Calculated properties

We ran HSE06 on rhombohedral Nb₅C₄N in R3̄m, rhombohedral (at 10 GPa) and found that its cell volume per atom is 10.6 Å3/atom. We ran PET-OMat-S (machine-learned potential) on triclinic Hg₄Zn₄SeSTe₆ in P1, triclinic and found that its cell volume per atom is 31.1 Å3/atom. When tetragonal Ta₅WFe₄ in P4/mmm, tetragonal (at 3 GPa) is calculated with PET-OMat-S (machine-learned potential), the cell volume per atom is 14.8 Å3/atom. We ran MACE-MPA-0 (machine-learned potential) on cubic BaTlO₃ in Pm3̄m, cubic and found that its cell volume per atom is 16.7 Å3/atom. When CaO (Fm-3m) at ambient pressure is measured, the volume is 13.91 Å³/atom (diffraction). We ran PBEsol on CaO in Pm-3m (at 6 GPa) and found that its cell volume per atom is 11.6 Å3/atom. We ran HSE06 on Mg4HfSiO8 in P3m1 and found that its cell volume per atom is 11.3 Å3/atom. When orthorhombic Zn₂Ni₁₂CuAg in Cmmm, orthorhombic (-0.75% biaxial strain in the (001) plane) is calculated with PBEsol, the cell volume per atom is 11.0 Å3/atom. We ran SOGGA on monoclinic InSbTe₂ in C2/m, monoclinic and found that its cell volume per atom is 35.5 Å3/atom.